Q: What does rev-vdW-DF2 give for a Zn dopant on an Al site in monoclinic Ga4Al2P5N (space group C2) (1 out of 6)?
A: The computed largest energy gap near the Fermi level is 0.764 eV and the computed HOMO-LUMO energy gap ΔE_HL is 0.000 eV.

Task: estimate the r2SCAN+rVV10 result for 1T-hafnium disulfide (space group P-3m1).
Answer: computed largest energy gap near the Fermi level 1.162 eV and computed HOMO-LUMO energy gap ΔE_HL 1.162 eV
In experiments on it, the band gap is 1.96 eV (n-type).

Q: What does DFT (PBEsol) give for a Sb dopant on a Se site (site 7 of 7) in monoclinic BGSe (space group Pc) (1 out of 14)?
A: The computed largest energy gap near the Fermi level is 0.702 eV and the computed HOMO-LUMO energy gap ΔE_HL is 0.000 eV.
When undoped BaGa4Se7 (Pc) is measured, the band gap is 2.91 eV (80 K).

Q: What does B3LYP give for a Se dopant on a S site in tetragonal lanthanum copper oxysulfide (space group P4/nmm) (1 out of 8)?
A: The computed largest energy gap near the Fermi level is 3.334 eV and the computed HOMO-LUMO energy gap ΔE_HL is 3.334 eV.
Experimentally, undoped LaCuOS (P4/nmm) has a band gap of 3.1 eV (298 K).

Q: What does PBE+D3(BJ) give for trigonal HfSnSSe3 (space group P3m1)?
A: The computed largest energy gap near the Fermi level is 0.243 eV and the computed HOMO-LUMO energy gap ΔE_HL is 0.243 eV.

Q: What does HSEsol give for a Si dopant on a P site in 2H-aluminum phosphide (1 out of 18)?
A: The computed largest energy gap near the Fermi level is 1.957 eV, the computed HOMO-LUMO energy gap ΔE_HL is 0.000 eV, the total spin moment m_s of the cell is 0.996 μ_B and the largest local magnetic moment (spin contribution) is 0.152 μ_B.
As measured, undoped AlP (phase not stated) has a band gap of 2.45 eV (approximate).

Task: estimate the optB88-vdW result for α-zinc thioaluminate.
Answer: computed largest energy gap near the Fermi level 2.534 eV and computed HOMO-LUMO energy gap ΔE_HL 2.534 eV
Experimentally, ZnAl2S4 (Fd-3m) has a band gap of 3.5 eV (single crystal, 300 K, optical absorption edge).

Task: estimate the HSE06 hybrid DFT result for a neutral P monovacancy in cubic ordered InAs0.25P0.75 (space group P-43m) (periodic cell with 32 atoms) (remark: doubtful: the moment doesn't fit the electron count, so bands are partly filled on this k-mesh).
Answer: computed largest energy gap near the Fermi level 0.362 eV, computed HOMO-LUMO energy gap ΔE_HL 0.000 eV, total spin moment m_s of the cell 0.500 μ_B and largest local magnetic moment (spin contribution) 0.034 μ_B

Q: What does WC give for Ga substituting for Si in Si2N2O (space group Cmc21) (25% Ga)?
A: The computed largest energy gap near the Fermi level is 4.496 eV and the computed HOMO-LUMO energy gap ΔE_HL is 0.000 eV.

Q: What does HSE06 hybrid DFT give for LiCrSi2O6 pyroxene (space group C2/c)?
A: The computed largest energy gap near the Fermi level is 4.977 eV, the computed HOMO-LUMO energy gap ΔE_HL is 4.977 eV and the largest local magnetic moment (spin contribution) is 2.421 μ_B.
In experiments on LiCrSi2O6 (P21/c), the ordered moment is 2.06 μB (for Cr, by neutron diffraction).

Task: estimate the HSE06@PBE result for monoclinic As2Sb2SeTe5 (space group Cm).
Answer: computed largest energy gap near the Fermi level 0.635 eV and computed HOMO-LUMO energy gap ΔE_HL 0.635 eV

Task: estimate the HSE06 hybrid DFT result for trigonal ordered SnS1.25Se0.75 (space group P3m1).
Answer: computed largest energy gap near the Fermi level 1.280 eV and computed HOMO-LUMO energy gap ΔE_HL 1.280 eV
Experimentally, SnS1.25Se0.75 (alloy, P-3m1) has an optical gap of 1.71 eV (300 K, piezoreflectance).

Q: What does BLYP give for BAl3N4 (space group P-43m)?
A: The computed largest energy gap near the Fermi level is 3.704 eV and the computed HOMO-LUMO energy gap ΔE_HL is 3.704 eV.

Task: estimate the GFN1-xTB (tight binding) result for Al substituting for Si (site 2 of 4) in SiGe (space group Cm) (1 in 16).
Answer: computed largest energy gap near the Fermi level 0.244 eV and computed HOMO-LUMO energy gap ΔE_HL 0.000 eV
In the lab, Si0.5Ge0.5 (alloy, amorphous) shows an optical gap of 1.43 eV (film, hydrogenated a-Si,Ge:H, about 50 at.% Ge, magnetron sputtered, Tauc plot).

Task: estimate the mBJ result for GaAlO3 (space group R-3).
Answer: computed largest energy gap near the Fermi level 5.635 eV and computed HOMO-LUMO energy gap ΔE_HL 5.635 eV
Experiment gives GaAlO3 (alloy, R-3c) a band gap of 6.45 eV (film, XPS energy-loss onset).

Task: estimate the HSE03 result for a neutral F monovacancy (site 1 of 2) in orthorhombic Y2PF3 (space group Cmmm) (periodic cell with 24 atoms).
Answer: computed largest energy gap near the Fermi level 1.490 eV and computed HOMO-LUMO energy gap ΔE_HL 0.000 eV